Calculations on clinopyroxene CaFeSi2O6 with PBE0 yield an incompressibility of 108 GPa. In experiments on it, the bulk modulus is 117 GPa (hedenbergite, single crystal, 298 K, X-ray diffraction).
With HSE06+D3, we obtain for blue gold (AuIn2) a second-order elastic constant C33 of 115 GPa, a second-order elastic constant C44 of 30.8 GPa and a second-order elastic constant C66 of 30.8 GPa.
Calculations on SrBi2O6 [P-31m] (r²SCAN-relaxed geometry) with LAK yield a computed direct gap Eg^dir of 2.07 eV.
Calculations on trinickel tetrasulfide (Ni3S4) [Fd-3m] with r²SCAN+rVV10 yield a formation energy per atom of -0.51 eV atom⁻¹. Measurements on Ni3S4 (Fd-3m) find a formation enthalpy of -301.2 kJ/mol, or -0.446 eV/atom (298 K).
Calculations on B11 ZrAg [P4/nmm] with MACE-MPA-0 (a learned potential that was trained on PBE), at its own relaxed structure and not DFT's yield a V/N of 20.1 A^3/atom. Experiment gives it a volume of 19.85 Å³/atom (diffraction).
With revTPSS, we obtain for Cr2AlC MAX phase [P63/mmc] a V/N of 10.9 A^3/atom.
Calculations on spinel cadmium indate [Fd-3m] with revPBE yield a V/N of 14.8 A^3/atom. Experimentally, CdIn2O4 (Fd-3m) has a volume of 13.75 Å³/atom (diffraction).
With RPBE, we obtain for Na2Ti2Sb2O [I4/mmm] a formation energy per atom of -1.03 eV atom⁻¹.
Calculations on NiB [Cmcm] with BLYP yield a V/N of 8.5 A^3/atom. Measurements on NiB (Cmcm) find a volume of 8.02 Å³/atom (diffraction).
Calculations on hcp lutetium with PBEsol yield a V/N of 27.5 A^3/atom. Measurements on it find a volume of 29.69 Å³/atom (diffraction).
With r²SCAN+D3, we obtain for rock-salt rubidium bromide a high-frequency dielectric constant of 2.44. Measurements on it find an electronic permittivity of 2.33 (rock-salt, square of optical refractive index).
Calculations on RbTi2(PO4)3 [R-3c] with optB86b-vdW yield an a-axis lattice constant of 8.344 angstrom and a length of lattice vector c of 23.788 angstrom. Experimentally, RbTi2(PO4)3 (R-3c) has a = 8.29, c = 23.53 Å (295 K, diffraction).
Calculations on LiCAF (LiCaAlF6) [P-31c] with r²SCAN+rVV10 yield a formation energy per atom of -3.90 eV atom⁻¹.
Calculations on monazite lanthanum phosphate with vdW-DF3-opt2 yield an a-axis lattice constant of 6.502 angstrom, a cell length b of 7.078 angstrom, a length of lattice vector c of 8.285 angstrom and a crystallographic angle β of 126.55 deg. As measured, LaPO4 (P21/c) has a = 6.839, b = 7.075, c = 6.508 Å (monazite, P21/n setting, powder XRD, on the paper's own axes).
Calculations on rutile germanium dioxide [P42/mnm] with revPBE+D3 yield a polycrystalline shear modulus G of 125 GPa, a Young's modulus of a randomly oriented polycrystal of 316 GPa, an aggregate Poisson's ratio of 0.257, a second-order elastic constant C11 of 271 GPa, a second-order elastic constant C12 of 169 GPa and a second-order elastic constant C13 of 155 GPa. Measurements on GeO2 (P42/mnm) find a shear modulus of 150.8 GPa (rutile structure, 298 K, isotropic average), a Young's modulus of 378 GPa (tetragonal), a Poisson's ratio of 0.26 (tetragonal), a C11 of 337.2 GPa (rutile structure, 298 K), a C12 of 188.2 GPa (single crystal, ultrasonics) and a C13 of 187.4 GPa (rutile structure, 298 K).
With PBE, we obtain for indium antimonide (InSb) (remark: without LO-TO splitting) a highest phonon wavenumber at q = 0 (without LO–TO splitting) of 165 cm-1. Measurements on it find a highest zone-centre phonon of 180 cm⁻¹ (zinc blende, Raman spectroscopy).
With revPBE+D3, we obtain for KLuW2O8 [C2/c] a V/N of 13.1 A^3/atom. In experiments on it, the volume is 12.85 Å³/atom (293 K, diffraction).
With AM05, we obtain for hexagonal Na3Sb [P63/mmc] an a-axis lattice constant of 5.346 angstrom and a length of lattice vector c of 9.506 angstrom. In the lab, it shows a = 5.36, c = 9.5 Å (α, hexagonal).
Calculations on potassium blue bronze (K3Mo10O30) with PBE+D3 yield a formation energy per atom of -2.00 eV atom⁻¹.
Calculations on Ba2SmInSe5 [Cmc21] with vdW-DF-cx yield a V/N of 29.4 A^3/atom. Experimentally, it has a volume of 29.67 Å³/atom (153 K, diffraction).
Calculations on V2GeC MAX phase with HSE06 yield an a-axis lattice constant of 2.992 angstrom and a length of lattice vector c of 11.830 angstrom. In experiments on it, a = 3.003, c = 12.256 Å (powder XRD).
Calculations on potassium magnesium carbonate (K2Mg(CO3)2) [R-3m] with RPBE yield an incompressibility of 35 GPa. As measured, it has a bulk modulus of 57 GPa (single crystal, synchrotron single-crystal XRD in a diamond-anvil cell).
With BLYP, we obtain for ErFeO3 [Pnma] (remark: in its own antiferromagnetic order; 4f moments left out) a magnetization M of 0.00 μ_B/atom.
With rVV10, we obtain for Pb2V2O5(SeO3)2 [P-1] a V/N of 14.4 A^3/atom. In experiments on it, the volume is 14.04 Å³/atom (293 K, diffraction).
With revTPSS, we obtain for linnaeite (tricobalt tetrasulfide) a V/N of 14.5 A^3/atom. Experiment gives it a volume of 14.84 Å³/atom (diffraction).
Calculations on neodymium orthoferrite perovskite with r²SCAN0 (remark: 4f moments left out) yield a μ_spin(Fe) of 4.06 μB. Experiment gives it an ordered moment of 4.57 μB (for Fe, 43 K).
Calculations on γ-copper(I) bromide with PBE0 (remark: without LO-TO splitting) yield a highest phonon wavenumber at q = 0 (without LO–TO splitting) of 126 cm-1. In experiments on CuBr (F-43m), the highest zone-centre phonon is 135 cm⁻¹ (77 K, inelastic neutron scattering).
With r2SCAN, we obtain for NaBaP3O9 [P212121] a cohesive energy per atom of 5.40 eV atom⁻¹.
With G₀W₀@PBE, we obtain for marcasite-type OsAs2 (r²SCAN-relaxed geometry) a computed direct gap Eg^dir of 1.18 eV.
Calculations on Sr5Nb4O15 [P-3c1] with LDA (remark: of the electrons alone, at long wavelengths) yield a refractive index (RI) of 2.23 and a n_max − n_min of 0.148.
Calculations on lacunar spinel GaNb4S8 with r²SCAN+rVV10 yield a V/N of 19.2 A^3/atom. When it is measured, the volume is 19.15 Å³/atom (50 K, diffraction).
Calculations on CoBr2 [P-3m1] with HSE06 yield a computed electronic band gap of 3.59 eV. Experiment gives CoBr2 (P-3m1) a band gap of 3.0 eV (film, 1 layer, scanning tunnelling spectroscopy).